OsO2 (space group Pa-3) by anisotropic Eliashberg theory in PBEsol → critical temperature within the anisotropic Migdal–Eliashberg formalism 0.0 K
orthorhombic CsCu₂Cl₃ (space group Cmcm) by r2SCAN+rVV10 → highest hole effective mass in any crystal direction 7.64 m_e, energy separation between the highest and second-highest valence bands at the VBM k-point 0.19 eV, minimum CB to CB+1 separation ΔE_min around the CBM 1.92 eV, minimum splitting between the top two valence bands near the VBM 0.10 eV
trigonal GaSeCl (space group P3m1) by a calculation of effective masses (r2SCAN on HSE06+D3's structure, without spin-orbit coupling) → average hole effective mass 1.25 m_e, electron effective mass for density of states calculations 0.23 m_e, lightest principal electron mass 0.16 m_e, m*e along the heaviest axis 0.49 m_e, CB to CB+1 separation ΔE at the CBM k-point 3.34 eV, m*_DOS,h 2.22 m_e
orthorhombic CsBaBi (space group Pnma), temperature: 300 by Boltzmann equation in r2SCAN+rVV10 → average lattice thermal conductivity at room temperature (r2SCAN+rVV10) 0.70 W/mK
monoclinic SrAcPt₂P₂ (space group P2₁) by r²SCAN → degree of current spin polarization (negative when minority-spin dominated) 0.0 %, ωp,min over all directions 2.07 eV, maximum plasma frequency over all directions 2.68 eV, ρλ figure of merit 27.0 10⁻¹⁶ Ω m², product of bulk resistivity and mean free path along the most favourable axis 23.4 10⁻¹⁶ Ω m², ρλ along the worst axis 36.1 10⁻¹⁶ Ω m²
orthorhombic Li₅AsSe₄Br₂ (space group Amm2) by HSE → total magnetic moment per atom 0.0 Bohr magnetons per atom
PbBi2S4 (space group Pnma), temperature: 300 by Boltzmann equation in r2SCAN+rVV10 → average lattice thermal conductivity at room temperature from the Boltzmann transport equation with r2SCAN 0.67 W/mK, minimum over directions of the lattice thermal conductivity κl at room temperature from r2SCAN Boltzmann transport 0.50 W/mK, κph anisotropy ratio (max/min, 300 K, r2SCAN-BTE) 1.87, mean relative phonon linewidth at room temperature (dispersion-corrected r2SCAN) 7.9 %, wave-like tunneling fraction of the lattice thermal conductivity at room temperature from r2SCAN with van der Waals corrections 50 %
rhombohedral SrGa₂Sb₂O₇ (space group R32) by HSE → theoretical band-gap energy 4.3 eV
chalcopyrite manganese germanium diarsenide by HSE → theoretical Eg^dir 1.93 eV
monoclinic ordered ZrNI₀.₅Cl₀.₅ (space group C2/m) by r2SCAN+rVV10 → highest hole effective mass in any crystal direction 46.99 m_e, energy separation between the highest and second-highest valence bands at the VBM k-point 0.11 eV, minimum CB to CB+1 separation ΔE_min around the CBM 1.04 eV, minimum splitting between the top two valence bands near the VBM 0.08 eV, hole effective mass averaged in the layer plane 0.75 m_e
rhombohedral CsGeBr3 (space group R3m) by perturbation theory for the dielectric response (r2SCAN) → high-frequency relative permittivity used in polaron modelling 5.07
Na3CuOTe (space group I4mm) by r²SCAN → static relative permittivity 7
YTiGe (space group P4/nmm) by GGA-PBEsol → total magnetic moment per atom 0.0 Bohr magnetons per atom
alpha-IrSn₄ by r²SCAN → formation energy from the elements -0.2 eV atom⁻¹
cubic Lu₃In (space group Pm3̄m) by r²SCAN → planar-surface αs 39 %, localized surface plasmon resonance quality factor −ε1/ε2 at 532 nm 0.73, reflectance at 532 nm 61 %, luminous transmittance in daylight (10 nm film) 32 %, variation of reflectance R with polarisation at 532 nm 0 points
orthorhombic ZrCuSi (space group Pnma) by r2SCAN, for the best-conducting or the mean polarisation → lowest plasmon excitation energy (polarization-averaged or polarized along the best-conducting direction) 17.87 eV
tetradymite-type Bi2Te2Se (space group R-3m) by r2SCAN+D3 → theoretical band-gap energy 0.6 eV; vs observed: band gap = 0.3 eV (kawazulite, rhombohedral tetradymite-type, single crystal, 295 K, infrared reflectance with Kramers-Kronig analysis)
alpha-palladium chloride (space group Pnnm) by HSE → theoretical Eg^dir 2.84 eV
hexagonal K₄SrHg₄C₂₄ (space group P6/mmm) by GGA-PBEsol → total magnetic moment per atom 0.0 Bohr magnetons per atom
cubic Cs₂CaGeBr₆ (space group Fm3̄m) by r2SCAN+rVV10 → formation energy from the elements -1.7 eV atom⁻¹
orthorhombic TiRh (space group Cmcm) by r²SCAN → degree of current spin polarization (negative when minority-spin dominated) 0.0 %, ωp,min over all directions 1.29 eV, maximum plasma frequency over all directions 3.08 eV, ρλ figure of merit 24.1 10⁻¹⁶ Ω m², product of bulk resistivity and mean free path along the most favourable axis 14.8 10⁻¹⁶ Ω m², ρλ along the worst axis 73.9 10⁻¹⁶ Ω m²
monoclinic K₂TiS₃ (space group C2/c) by r2SCAN+rVV10 → total magnetic moment per atom 0.0 Bohr magnetons per atom
cubic Li₃Cu (space group Fm3̄m) by r²SCAN → atomic volume 15 Å3/atom
orthorhombic La₃Zn (space group Cmcm) by r²SCAN → total magnetic moment per atom 0.0 Bohr magnetons per atom